When GaN$_{6}$Sc$_{4}$Y in P4mm, tetragonal is calculated with PBEsol (remark: doubtful: the gap is so narrow that the bands may be crossed or inverted), the computed E$_{g}$ (direct) is 0.017 eV.
We ran HSE06 on ordered Ba$_{0.5}$Sr$_{0.5}$TiO$_{3}$ in Amm2, orthorhombic (biaxially strained by -2.4% in the (001) plane) and found that its computed E$_{g}$ (direct) is 3.761 eV. As measured, Ba0.5Sr0.5TiO3 (alloy, Pm-3m) has a smallest direct gap of 3.96 eV (film, optical transmittance).
When S$_{3}$Sn$_{2}$Zn in P3m1, trigonal is calculated with HSE06, the computed E$_{g}$ (direct) is 2.142 eV.
We ran LDA on Au$_{3}$S$_{3}$Sb in R3c, rhombohedral (cell parameters taken from Ag$_{3}$SbS$_{3}$) and found that its computed E$_{g}$ (direct) is 1.112 eV.